Computed values

Compound  Symmetry  System  Functional  Volume per atom [Å3/atom]  measured
Cd5S2SeTe2  R3m  -0.75% uniaxial strain along [0001]  Stillinger-Weber (force field)  29  -
SnCSi₁₄  P-42m  -  GFN1-xTB (tight binding)  21  -
orthorhombic tridymite (SiO₂)  C222₁  under uniaxial strain of +3% in the [010] direction  SevenNet-0+D3(BJ) (machine-learned potential)  15  unstrained SiO2 (C2221): volume = 15.08 Å³/atom (diffraction)
MnFe₇  Cmmm  -0.5% equibiaxial strain in (010)  SevenNet-l3i5 (machine-learned potential)  11  -